Simulation summary

* triclinic C9H8BrNO2 (#2): r²SCAN+D3(BJ) volume 10.2 Å³ per atom [observed: volume = 11.08 Å³/atom (296 K, diffraction)]
* monoclinic Po3AsP (#13): rev-vdW-DF2 volume 29.6 Å³ per atom
* tetragonal In2La4O (#139): HSE06 volume 30.2 Å³ per atom
* Ba2IrCuO6 (I4/m), +2% biaxial strain in the (100) plane: PBEsol volume 13.4 Å³ per atom
* trigonal Sn2TiSSe5 (#156): r²SCAN+rVV10 volume 24.6 Å³ per atom
* trigonal Ta2FeBa3O9 (#164), +3% biaxial strain in the (0001) plane: CHGNet 0.3.0 (machine-learned potential) volume 14.8 Å³ per atom
* cubic Fe3ZnS4 (#215): OFR2 (remark: not the ground state; doubtful) volume 15.1 Å³ per atom
* monoclinic Ti2Br3ClI2 (#6): rev-vdW-DF2 volume 29.9 Å³ per atom
* orthorhombic Ni3PtCo2Fe4 (#38), at 9 GPa: PET-OMat-S (machine-learned potential) volume 10.6 Å³ per atom
* rhombohedral SnLa2Br2 (#166): rVV10 volume 36.0 Å³ per atom
* double perovskite NbLaCa2O6, +1% uniaxial strain along [001]: r2SCAN volume 14.0 Å³ per atom
* orthorhombic Co8Y2SiGe (#71): PET-OMat-S (machine-learned potential) volume 13.8 Å³ per atom